Computed values

tetragonal AlNb2Ru3(110) surface (No. 123), slab thickness = 8.7 Å
functional: optB86b-vdW
remark: doubtful: it includes the strain energy of another functional's geometry
E_surf: 2.4 J/m2

rhombohedral ordered In0.5Ga0.5O(10-10) surface (No. 166), slab thickness = 3.5 Å
functional: LDA
remark: doubtful: it includes the strain energy of another functional's geometry
E_surf: 1.4 J/m2

tetragonal InRh2Y3(110) surface (No. 123), slab thickness = 9.5 Å
functional: PET-MAD-S 1.6 (machine-learned potential)
E_surf: 1.2 J/m2

orthorhombic PdZn5(110) surface (No. 38), slab thickness = 5.8 Å
functional: PBEsol
E_surf: 1.3 J/m2

tetragonal Ag4Al3(001) surface (No. 139), slab thickness = 13.9 Å
functional: r2SCAN
E_surf: 1.4 J/m2

rhombohedral Co3Fe3Mn(11-20) surface (No. 160), slab thickness = 6.1 Å
functional: MACE-MPA-0 (machine-learned potential)
E_surf: 2.5 J/m2

monoclinic BiIn3S6(010) surface (No. 11), slab thickness = 5.8 Å
functional: HISS+SOC
remark: doubtful: it includes the strain energy of another functional's geometry
E_surf: 0.6 J/m2

hexagonal NiPtY(10-10) surface (No. 189), slab thickness = 11.7 Å
functional: r2SCAN+rVV10
remark: doubtful: it includes the strain energy of another functional's geometry
E_surf: 1.9 J/m2

SrCo2Ga2 (P4/nmm), (100) surface, 4.2 Å film
functional: HSE06
remark: doubtful: it includes the strain energy of another functional's geometry
E_surf: 0.2 J/m2

rhombohedral dicalcium nitride hydride(11-20) surface (No. 166), slab thickness = 14.1 Å
functional: r2SCAN+rVV10
E_surf: 1.4 J/m2

ZrTaC2 (P4/nmm), (100) surface, 4.8 Å film
functional: PET-MAD-S 1.6 (machine-learned potential)
E_surf: 3.7 J/m2

hexagonal GeMnPt(11-20) surface (No. 187), slab thickness = 10.6 Å
functional: HSE06
remark: doubtful: it includes the strain energy of another functional's geometry
E_surf: 1.2 J/m2

Ag3InSn2 (Cmcm), (010) surface, 12.8 Å film
functional: PET-MAD-S 1.6 (machine-learned potential)
E_surf: 0.7 J/m2

Pt (I4/mmm), (110) surface, 21.3 Å film
functional: WC
remark: doubtful: it includes the strain energy of another functional's geometry
E_surf: 1.7 J/m2
experimental value: Pt (Fm-3m): mean surface energy 2.49 J/m² (by extrapolating the liquid's surface tension to 0 K)

HfTa6Mo2 (C2/m), (100) surface, 9.8 Å film
functional: HSE06
remark: doubtful: it includes the strain energy of another functional's geometry
E_surf: 3.3 J/m2

ScHfRuCo (P4mm), (110) surface, 8.9 Å film
functional: MACE-MPA-0 (machine-learned potential)
E_surf: 1.9 J/m2

tetragonal Cl4Cs2I2Te(101) surface (No. 139), slab thickness = 18.8 Å
functional: r2SCAN+D3(BJ)-ATM
E_surf: 0.1 J/m2

monoclinic CoTeY3(110) surface (No. 11), slab thickness = 6.9 Å
functional: PBEsol
E_surf: 1.2 J/m2

half-Heusler LuPtSb(110) surface (No. 216), slab thickness = 13.7 Å
functional: PBEsol
E_surf: 1.4 J/m2

orthorhombic N3WY(100) surface (No. 40), slab thickness = 3.7 Å
functional: LDA
remark: doubtful: it includes the strain energy of another functional's geometry
E_surf: 1.4 J/m2

Mg3S2Se (Immm), (010) surface, 10.6 Å film
functional: r2SCAN
E_surf: 0.4 J/m2

NiAg8 (I4/mmm), (110) surface, 18.0 Å film
functional: BEEF-vdW
remark: doubtful: it includes the strain energy of another functional's geometry
E_surf: 0.8 J/m2

rhombohedral MoNTa(11-20) surface (No. 160), slab thickness = 7.4 Å
functional: r2SCAN+SOC
remark: doubtful: it includes the strain energy of another functional's geometry
E_surf: 2.8 J/m2

monoclinic Co3Fe2Ni2(100) surface (No. 12), slab thickness = 3.8 Å
functional: MACE-MPA-0 (machine-learned potential)
E_surf: 2.4 J/m2

monoclinic La3Pd2Sn4(010) surface (No. 12), slab thickness = 9.4 Å
functional: SOGGA
remark: doubtful: it includes the strain energy of another functional's geometry
E_surf: 1.1 J/m2

orthorhombic CoPTi(001) surface (No. 62), slab thickness = 6.8 Å
functional: LDA
remark: doubtful: it includes the strain energy of another functional's geometry
E_surf: 3.2 J/m2

SrPdAgSi2 (I-4m2), (100) surface, 8.7 Å film
functional: r2SCAN+rVV10
remark: doubtful: it includes the strain energy of another functional's geometry
E_surf: 1.2 J/m2

La5Sn2Ge (Pbam), (010) surface, 12.7 Å film
functional: vdW-DF2
remark: doubtful: it includes the strain energy of another functional's geometry
E_surf: 1.0 J/m2

cubic BaGeMg(110) surface (No. 198), slab thickness = 10.2 Å
functional: SevenNet-l3i5 (machine-learned potential)
E_surf: 0.4 J/m2

tetragonal MnPRb(100) surface (No. 129), slab thickness = 13.4 Å
functional: HSE06
remark: doubtful: it includes the strain energy of another functional's geometry
E_surf: 0.4 J/m2

monoclinic Au2Cu8Si(100) surface (No. 12), slab thickness = 6.3 Å
functional: SevenNet-l3i5 (machine-learned potential)
E_surf: 1.2 J/m2

hexagonal AsC2Hf4S(11-20) surface (No. 187), slab thickness = 5.0 Å
functional: SevenNet-l3i5 (machine-learned potential)
E_surf: 1.7 J/m2